Simulation summary

DFT-r2SCAN run on B2 InPd finished: elastic modulus C44 = 55.81 GPa, melting point = 1165 K, ν (Hill average) = 0.383, speed of sound (longitudinal, polycrystalline) = 4.117 km s⁻¹, polycrystalline transverse sound velocity = 1.790 km s⁻¹, Debye characteristic temperature from elastic data = 231.8 K; vs expt.: melting point 1558 K
PET-OMAD-S (machine-learned potential) run on Cs2GeBrI5 in I4mm finished: elastic modulus C44 = 6.44 GPa
DFT-PBEsol run on Pd3Hg in Pm-3m finished: elastic modulus C44 = 65.02 GPa, ν (Hill average) = 0.392, speed of sound (longitudinal, polycrystalline) = 4.094 km s⁻¹, polycrystalline transverse sound velocity = 1.729 km s⁻¹, Debye characteristic temperature from elastic data = 232.3 K
DFT-PBE run on hexagonal gallium nitride finished: elastic modulus C44 = 84.79 GPa, ν (Hill average) = 0.273, H_V (empirical estimate) = 14.86 GPa, speed of sound (longitudinal, polycrystalline) = 7.419 km s⁻¹, polycrystalline transverse sound velocity = 4.149 km s⁻¹, Debye characteristic temperature from elastic data = 597.9 K; vs expt.: C44 105 GPa (wurtzite), Poisson's ratio 0.18 (single crystal, 298 K), Vickers hardness 12 GPa (295 K), longitudinal speed of sound 8 km/s (wurtzite), transverse speed of sound 4.444 km/s (single crystal, average of measured single-crystal elastic constants), Debye temperature 600 K (298 K)
DFT-PBEsol run on δ-niobium nitride finished: elastic modulus C44 = 79.80 GPa, ν (Hill average) = 0.321, speed of sound (longitudinal, polycrystalline) = 7.830 km s⁻¹, polycrystalline transverse sound velocity = 4.022 km s⁻¹, Debye characteristic temperature from elastic data = 612.8 K; vs expt.: C44 117 GPa (295 K, neutron scattering), Poisson's ratio 0.26 (sound velocity), Debye temperature 363 K (calorimetric, heat capacity); NbN (hexagonal epsilon-NbN, P63/mmc): longitudinal speed of sound 8.77 km/s (ceramic, 300 K, ultrasonic interferometry), transverse speed of sound 4.91 km/s (ceramic, 300 K, ultrasonic interferometry)
PET-OMat-S (machine-learned potential) run on RuNiSi4 in P4/mmm finished: elastic modulus C44 = 57.22 GPa, ν (Hill average) = 0.365, speed of sound (longitudinal, polycrystalline) = 6.352 km s⁻¹, polycrystalline transverse sound velocity = 2.930 km s⁻¹, Debye characteristic temperature from elastic data = 405.0 K
SevenNet-l3i5 (machine-learned potential) run on Hg8S7Se in P3m1 finished: elastic modulus C44 = 11.55 GPa
DFT-PBE run on Ga2InSbAs2 in P3m1 finished: elastic modulus C44 = 26.57 GPa, ν (Hill average) = 0.263, H_V (empirical estimate) = 4.230 GPa, speed of sound (longitudinal, polycrystalline) = 4.079 km s⁻¹, polycrystalline transverse sound velocity = 2.314 km s⁻¹, Debye characteristic temperature from elastic data = 252.8 K
DFT-PBE run on body-centered cubic molybdenum finished: elastic modulus C44 = 101.9 GPa; vs expt.: C44 108 GPa (single crystal)
PET-OMAD-S+D3(BJ) (machine-learned potential) run on AlSc6N7 in R-3m finished: elastic modulus C44 = 165.7 GPa, ν (Hill average) = 0.197, speed of sound (longitudinal, polycrystalline) = 10.02 km s⁻¹, polycrystalline transverse sound velocity = 6.155 km s⁻¹, Debye characteristic temperature from elastic data = 924.8 K
PET-MAD-S 1.6 (machine-learned potential) run on Cd4PbS5 in I4/mmm finished: elastic modulus C44 = 30.01 GPa, ν (Hill average) = 0.296, speed of sound (longitudinal, polycrystalline) = 4.246 km s⁻¹, polycrystalline transverse sound velocity = 2.284 km s⁻¹, Debye characteristic temperature from elastic data = 272.8 K
CHGNet 0.3.0 (machine-learned potential) run on VFeBa2O6 in P4/mmm finished: elastic modulus C44 = 66.13 GPa, ν (Hill average) = 0.292, speed of sound (longitudinal, polycrystalline) = 5.896 km s⁻¹, polycrystalline transverse sound velocity = 3.193 km s⁻¹, Debye characteristic temperature from elastic data = 449.7 K
SevenNet-l3i5 (machine-learned potential) run on alpha-cristobalite SiO2 in P41212 finished: elastic modulus C44 = 71.74 GPa; vs expt.: C44 67.2 GPa (single crystal, Brillouin scattering)
DFT (LDA) run on In2AsSb in P-4m2, same cell size and shape as In2PSb finished: elastic modulus C44 = 31.90 GPa, ν (Hill average) = 0.336, speed of sound (longitudinal, polycrystalline) = 4.025 km s⁻¹, polycrystalline transverse sound velocity = 2.001 km s⁻¹, Debye characteristic temperature from elastic data = 217.4 K
PET-MAD-S 1.6 (machine-learned potential) run on Y3Si2F in P-4m2 finished: elastic modulus C44 = 14.10 GPa
SevenNet-0 (machine-learned potential) run on Bi2Mn3Zr3 in R32 finished: elastic modulus C44 = 34.38 GPa